crystal & space group & system & method & remark & result & measured \\
\hline
L11 PtCu & R-3m & +0.8% biaxial strain in the (10-10) plane & LDA & - & volume 13.2 Å³/atom & - \\
Ti$_{3}$Si & Fm$\bar{3}$m & - & MACE-MPA-0 (machine-learned potential) & - & volume 15.1 Å³/atom & - \\
Sc$_{3}$CrN$_{4}$ & P2/c & - & r²SCAN & not the ground state & density of states within about 0.4 eV of the Fermi level 0.081 states/eV per atom; spin polarisation near the Fermi level 68.84 %; largest spin moment on one atom 2.789 μB & - \\
B$_{6}$As$_{5}$Sb & Cm & -1% (001) biaxial strain & GFN1-xTB (tight binding) & - & hole mass (harmonic mean over directions) 0.203 m_e; energy relative to the unstrained cell 2.766 meV/atom; mean in-plane stress, positive in tension -3.313 GPa & - \\
Sn$_{2}$Ge$_{5}$Se$_{7}$ & R$\bar{3}$m & - & r²SCAN & - & volume 23.5 Å³/atom & - \\
Si$_{2}$N$_{2}$O & Cmc2$_{1}$ & - & r²SCAN & - & volume 11.9 Å³/atom & volume 11.70 Å³/atom (diffraction) \\
epsilon-In$_{2}$S$_{3}$ & - & [0001] axis strained uniaxially by +0.75% & GLLB-SC & - & mean electron effective mass 0.11 m_e & - \\
Ru$_{12}$Al$_{2}$Ga & I4/m & - & PBEsol & - & formation energy -0.04 eV/atom & - \\